DFT (r2SCAN) predicts that the NaLiYScSeS3(0001) surface in R3m has a surface formation energy of 0.4 J/m2.
DFT (r2SCAN) predicts that tricopper antimonide in P63/mmc has an incompressibility of 110 GPa.
DFT (r2SCAN) predicts that spinel nickel germanate has a site magnetic moment (max.) of 1.65 Bohr magnetons, a net magnetization of 0.00 T and a lowest energy among non-FM spin configurations, referenced to FM of -4.8 meV per magnetic atom. Measurements on Ni2GeO4 (Fd-3m) find an ordered moment of 2.2 μB (cubic, for Ni, 4.2 K).
phonons at Γ and the response to a field (r2SCAN+rVV10) predicts that InSbSe in Pm has a static dielectric constant ε_s (AMSET input) of 9.8 and an effective PO phonon energy ħω_PO of 21 meV.
DFT (r2SCAN) predicts that ScHf2Ta3C6 in C2/m has a modulus of elasticity in shear of 216 GPa and an E-modulus of 516 GPa.
DFT (r2SCAN) predicts that BaHfN2 in P4/nmm has a theoretical band gap E_g of 1.7 eV. In the lab, BaHfN2 (P4/nmm) shows a band gap of 2.17 eV (polycrystal, optical absorption edge).
r2SCAN+rVV10 predicts that Y4PtS2 in Cmcm has a D_calc of 6.18 g cm⁻³, a ΔE vs. competing phases of 15 meV atom⁻¹, an atomization energy per atom of 5.96 eV atom⁻¹ and a density of states at the Fermi level of 0.47 per eV per atom.
DFT (r2SCAN) gives Mg2AlSi2 in P-3m1 a D_calc of 2.30 g cm⁻³, a ΔE vs. competing phases of 315 meV atom⁻¹, an atomization energy per atom of 3.08 eV atom⁻¹ and a density of states at the Fermi level of 0.44 per eV per atom.